First-principles data

WC-type TaN / optB88-vdW / mean atomic volume: 11.0 Å³ per atom; vs lab value: volume 10.78 Å³/atom (diffraction)
SnO2 [P3_121] / MACE-MPA-0 (machine-learned potential) / mean atomic volume: 19.4 Å³ per atom; vs lab value: SnO2 (P42/mnm): volume 11.91 Å³/atom (diffraction)
ZnSiN2 [P-6m2] / r2SCAN+D3(BJ) / mean atomic volume: 11.4 Å³ per atom
NaLaZr2O6 [Imm2] / MACE-MPA-0 (machine-learned potential) / mean atomic volume: 13.9 Å³ per atom
Tl2VO3 [Pnma] / PBE+U / mean atomic volume: 20.9 Å³ per atom
TaWMo [Fmm2], (001)-plane biaxial strain: +1.5% / PBE / mean atomic volume: 16.9 Å³ per atom
Hf2CN [Pm] / SevenNet-l3i5 (machine-learned potential) / mean atomic volume: 12.1 Å³ per atom
FePt2Ni [P4/mmm] / SevenNet-l3i5 (machine-learned potential) / mean atomic volume: 13.8 Å³ per atom
Na2PdI6 [I4/mmm] / PET-OMat-S (machine-learned potential) / mean atomic volume: 37.6 Å³ per atom
SnSi5C6 [P3m1] / PBE+D3 / mean atomic volume: 11.3 Å³ per atom
ZB InAs, [001] axis strained uniaxially by +2% / PET-OMAD-S (machine-learned potential) / mean atomic volume: 28.4 Å³ per atom; vs lab value: unstrained InAs (F-43m): volume 27.79 Å³/atom (diffraction)
Ti3WSi4 [Pmmm] / PW91 / mean atomic volume: 14.7 Å³ per atom
Sr2RuSnO6 [P4/mmm], external pressure of 8 GPa / PET-OMat-S (machine-learned potential) (remark: not the ground state) / mean atomic volume: 12.6 Å³ per atom
Ga2Al2PAs3 [Cm] / PBE+D4 / mean atomic volume: 22.2 Å³ per atom
ordered Sn0.125Si0.875C [R3m], [11-20] axis strained uniaxially by -1% / PET-OMAD-S (machine-learned potential) / mean atomic volume: 10.9 Å³ per atom
B2 LaHg, (001)-plane biaxial strain: +1.5% / r2SCAN+D4 / mean atomic volume: 29.6 Å³ per atom; vs lab value: unstrained LaHg (Pm-3m): volume 28.25 Å³/atom (diffraction)
ZrSiC2 [P3m1] / PW91 / mean atomic volume: 13.4 Å³ per atom
SnSi3O8 [Fmm2], at 4 GPa / SevenNet-l3i5 (machine-learned potential) / mean atomic volume: 19.4 Å³ per atom
CsTlCl2 [P-3m1] / PBE / mean atomic volume: 39.2 Å³ per atom
chalcopyrite CuInSe2 [I-42d] / r2SCAN / mean atomic volume: 24.6 Å³ per atom; vs lab value: volume 24.26 Å³/atom (diffraction)
ordered AlP0.5As0.5 [R3m] / rSCAN / mean atomic volume: 21.7 Å³ per atom
CsCl-type CsBr [Pm-3m] / PBEsol+D3 / mean atomic volume: 37.4 Å³ per atom
MgAgPO4 [Cmcm] / PBEsol / mean atomic volume: 11.1 Å³ per atom
MgCdF4 [Cmmm] / PBE / mean atomic volume: 13.7 Å³ per atom